compound; symmetry; system; theory; result; expt.
cubic carbon dioxide (CO2); Pa-3; -; r2SCAN+rVV10; bulk modulus K 13 GPa; bulk modulus = 8 GPa (from measured speeds of sound)
tetragonal La10Ag8ZnCu; I4/mmm; -; HSE; calculated band-gap energy 0.00 eV; -
monoclinic Ti3Si5Ge; C2; -; LDA; ΔE_f -0.61 eV/atom; -
PbFe2Cl6; P-31m; -; MACE-MPA-0 (machine-learned potential); "single-crystal elastic constant C44 14.79 GPa; Hill-averaged Poisson ratio 0.333; longitudinal sound velocity v_l (polycrystalline) 3.742 km s⁻¹; aggregate shear-wave velocity V_S 1.874 km s⁻¹; θ_D from elastic constants 213.3 K"; -
tetragonal K3NbO4; I-42m; -; SevenNet-l3i5 (machine-learned potential); "modulus of rigidity (Hill average) 11.39 GPa; polycrystalline Young's modulus (Hill) 30.92 GPa; single-crystal elastic constant C11 49.42 GPa; single-crystal elastic constant C12 28.09 GPa; single-crystal elastic constant C13 31.30 GPa; single-crystal elastic constant C33 44.59 GPa"; -
rhombohedral Ge7Si2C; R3m; under 3 GPa pressure; GGA-PBEsol; electronic DOS in a window of about ±0.2 eV centered on the Fermi energy 0.107 states/eV per atom; -
monoclinic Fe2Co3Ni4; C2/m; -; SevenNet-0 (machine-learned potential); wavenumber of the lowest-lying optical phonon at the Brillouin zone centre (negative if imaginary) 93.19 cm^-1; -
tetragonal MgCdCo2Te4; I-4m2; -; HSE; calculated band-gap energy 0.00 eV; -